First-principles data

Formula, Symmetry, System, Method, Remark, Result, experiment
C, Fd-3m, -, MACE-MPA-0 (machine-learned potential), -, shear modulus (Hill average) 401.3 GPa; Young's modulus (Hill average) 876.9 GPa; elastic constant C11 738.1 GPa; elastic constant C12 169.1 GPa; elastic constant C44 505.3 GPa; Poisson's ratio (Hill average) 0.093, "shear modulus = 535.1 GPa (single crystal, 0 K), Young's modulus = 1200 GPa (diamond, 298 K), C11 = 1076 GPa (diamond, single crystal, 293 K, ultrasonic), C12 = 125.2 GPa (diamond), C44 = 576 GPa (cubic, single crystal), Poisson's ratio = 0.07 (diamond, CVD)"
ordered Sn0.5Ge0.5O2, Pmn21, "Sb substituting for Sn (Sb_Sn), 1-in-4 replacement", PET-OMat-S (machine-learned potential), -, substitution energy 1.26 eV, -
TiTa3NbC5, Imm2, -, DFT-PBE, -, energy of formation -0.72 eV/atom, -
InGaAl2O6, R3, "neutral Ga vacancy (V_Ga), 40-atom simulation cell, with respect to the elemental phases", revPBE+D3(BJ), doubtful: it includes the strain energy of another functional's geometry, defect formation energy 8.87 eV, -
eta-TiNi3, P63/mmc, "(0001) surface, 18.5 Å film", DFT-PBEsol, doubtful, density of states within about 0.2 eV of the Fermi level 0.261 states/eV per atom, -
hexagonal MgB2, -, -, DFT (LDA), -, density of states within about 0.4 eV of the Fermi level 0.226 states/eV per atom, -
ordered In0.75Ga0.25S, P3m1, "Sn substituting for In (Sn_In) (site 1 of 3), 1-in-12 replacement", PBE+D3(BJ), -, lattice constant a 3.810 Å; lattice constant c 16.06 Å; mean distance from the doped site to its 4 nearest neighbours 2.629 Å; change in volume per atom -0.014 %, -
L12 Pt3Mn, -, "(1 1 1) facet, 9.1 Å slab", DFT-PBE, -, density of states within about 0.2 eV of the Fermi level 1.014 states/eV per atom; spin polarisation near the Fermi level 0.39 %; largest spin moment on one atom 3.973 μB, -
Rb4SeS4, P-43m, -, DFT-PBE, -, energy of formation -0.67 eV/atom, -
Sn3PbF8, Pm-3m, -, PET-MAD-S 1.6 (machine-learned potential), -, volume 16.6 Å³/atom, -
LiInTe2, P3m1, "(11-20) facet, 9.0 Å slab", DFT-PBEsol, -, theoretical smallest direct gap 1.087 eV, "bulk LiInTe2 (tetragonal, I-42d): band gap = 1.5 eV (direct)"
rock-salt InN, Fm-3m, "(0 0 1) facet, 9.3 Å slab", DFT (LDA), -, work function 4.60 eV, -
MnFe2O4, Fd-3m, -, DFT-r2SCAN, -, density of states within about 0.4 eV of the Fermi level 1.005 states/eV per atom; spin polarisation near the Fermi level 6.14 %; largest spin moment on one atom 4.150 μB, "ordered moment = 4.6 μB (spinel, for Mn, 4.2 K, tetrahedral A-site average, about 81% Mn, rest Fe, neutron diffraction)"
Na6AuCuO4, Cmmm, "neutral Na vacancy (site 2 of 4), 48-atom cell", DFT-PBE, -, net spin moment of the cell 1 μB; largest spin moment on one atom 0.135 μB, -
ordered Ta0.5Nb0.5C, R-3m, -, DFT (LDA), -, volume 10.7 Å³/atom, -
AgSe, F-43m, "(110) surface, 19.0 Å film", DFT-PBE, -, work function 5.76 eV, -
InGa2Sb3, P1, "neutral In vacancy (V_In) (site 2 of 2), 24-atom simulation cell, with respect to the elemental phases", PET-OMat-S (machine-learned potential), -, defect formation energy 1.90 eV, -
CsRb3Ba4I12, Pm, -, PET-MAD-S 1.6 (machine-learned potential), -, transverse speed of sound in a polycrystal 1.184 km/s; elastic Debye temperature 108.3 K, -
CoFe, Cmmm, -, DFT (LDA), -, density of states within about 0.2 eV of the Fermi level 1.118 states/eV per atom; mean Fermi velocity 3.174 10⁵ m/s; spin polarisation near the Fermi level -53.73 %; largest spin moment on one atom 2.426 μB, "Fe0.5Co0.5 (B2, Pm-3m): ordered moment = 3 μB (for Fe, ordered alloy, approximate value, polarised neutron diffraction)"
ReNCl4, I4, "S substituting for N, 1 in 4", DFT-HSE06, -, theoretical widest gap near the Fermi level 0.745 eV; theoretical gap between filled and empty levels 0.399 eV; net spin moment of the cell 1 μB; largest spin moment on one atom 0.928 μB, -
AuCu3, P-6m2, -, DFT-PBE, -, density of states within about 0.4 eV of the Fermi level 0.300 states/eV per atom, -
Zn3SeTe2, P3m1, "neutral O interstitial, 36-atom cell", HSE06@PBE, -, theoretical widest gap near the Fermi level 1.566 eV; theoretical gap between filled and empty levels 1.566 eV, -
GeSb2SeTe3, R3m, "atomically thin sheet, 1L", DFT (LDA), doubtful, ionization energy 4.08 eV, -
Ta3CoW2Mo3, R3, -, BLYP, -, theoretical band gap 0.00 eV, -